Simulation summary

Formula & Symmetry & System & Method & Remark & Calculated bandgap [eV] & experiment \\
\hline
MgSn3O4 & P4mm, tetragonal & - & HSE06@PBE & - & 1.71 & - \\
AlB7N8 & Cm, monoclinic & +1% biaxial strain in the (001) plane & GGA-PBE & - & 3.65 & - \\
MoAsI & R3m, rhombohedral & +2% uniaxial strain along [1-100], other dimensions held & DFT-LDA & - & 0.00 & - \\
LiOH & P4/nmm, tetragonal & +2% biaxial strain in the (001) plane & HSE06@PBE & - & 6.15 & - \\
CdSnI4 & - & 2D slab, on the lattice of PbSnI4 & HSE & - & 2.79 & - \\
BaSi6N8 & Imm2, orthorhombic & +5.4% shear strain between [001] and [010] & GGA-PBEsol & - & 3.16 & - \\
AlScO3 & P3m1, trigonal & at 4.5 GPa & GW (G0W0@PBE) & - & 5.68 & - \\
HAuO2 & Pmn21, orthorhombic & - & r²SCAN & doubtful: the cell's symmetry or starting geometry may have kept it from a lower structure & 0.00 & - \\
Zr3HfO8 & P-43m & - & GW (G0W0@PBEsol) & - & 5.70 & - \\
GeCO4 & P21, monoclinic & on the lattice of SiCO4 & RPBE+D3 & - & 3.86 & - \\
SnWO5 & Pm & - & GW (G0W0@PBE) & - & 1.55 & - \\
Cd3S2Se & R3 & - & GGA-PBEsol & - & 0.83 & - \\
ordered Sc0.8In0.2N & R-3m, rhombohedral & - & r²SCAN & - & 0.87 & - \\
YGaAl2N4 & Cm, monoclinic & - & DFT-LDA & - & 2.16 & - \\
SnSTe & P-6m2, hexagonal & - & DFT-LDA & - & 0.00 & - \\
ordered Ta0.5Nb0.5AsP & Cm, monoclinic & +2% uniaxial strain along [001] & GGA-PBEsol & - & 0.00 & - \\
NbO2 & I41/a & - & HSE06@PBE & - & 1.12 & NbO2 (distorted rutile (low-temperature tetragonal), I41/a): band gap 0.57 eV (film, 20 nm, FTIR reflectance and transmittance) \\
WSSe & P-3m1 & +3% biaxial strain in the (0001) plane, other dimensions held & GLLB-SC & - & 0.98 & WSSe (P3m1): optical gap 1.89 eV (film, 1 layer, 4 K, reflectance contrast and photoluminescence) \\
SnO2 & P42/nmc, tetragonal & - & HSE & - & 2.44 & SnO2 (rutile, P42/mnm): band gap 3.7 eV \\
NiCu2Al3 & P-3m1, trigonal & - & WC & - & 0.00 & - \\
ordered CuGa0.5Al0.5O2 & P-3m1, trigonal & +1% uniaxial strain along [11-20], other dimensions held & PBE0 & - & 3.58 & unstrained CuGa0.5Al0.5O2 (alloy, R-3m): band gap 2.84 eV (optical absorption) \\
pyrochlore La2Ti2O7 & - & +0.5% uniaxial strain along [110] & DFT-LDA & - & 2.74 & unstrained La2Ti2O7 (monoclinic perovskite, P21): band gap 3.8 eV \\
AlTaO4 & Cmc21, orthorhombic & - & r²SCAN & - & 3.64 & - \\
KZnLuH6 & P3m1 & - & r²SCAN & doubtful: it relaxed to a cell whose proportions differ from the given one's by over 8% & 1.69 & - \\